Calculated properties

| Compound | Space group | Case | Theory | Volume [Å³ per atom] | experiment |
|---|---|---|---|---|---|
| monoclinic Y2SrSe2S2 | P2/m, No. 10 | 1 + 1 superlattice | HSE06 | 28.8 | - |
| tetragonal NiPtPdTa | P4/mmm, No. 123 | 2 + 2 superlattice | r2SCAN | 14.4 | - |
| AlGaTe3 | Imm2 | 1 + 1 superlattice | SOGGA | 33.8 | - |
| cubic barium stannate | - | - | HISS | 13.8 | volume 13.87 Å³/atom (diffraction) |
| BaAg2As2 | I4/mmm | - | PBEsol | 22.5 | volume 23.02 Å³/atom (295 K, diffraction) |
| CdHgS2 | P4/nmm | 2 + 2 superlattice | r2SCAN | 20.8 | - |
| orthorhombic GeScBiS2Te2 | Pmm2, No. 25 | 2 + 2 superlattice | PET-MAD-S 1.6 (machine-learned potential) | 29.3 | - |
| Pt2AgIn | P4/mmm | - | PBEsol | 16.4 | - |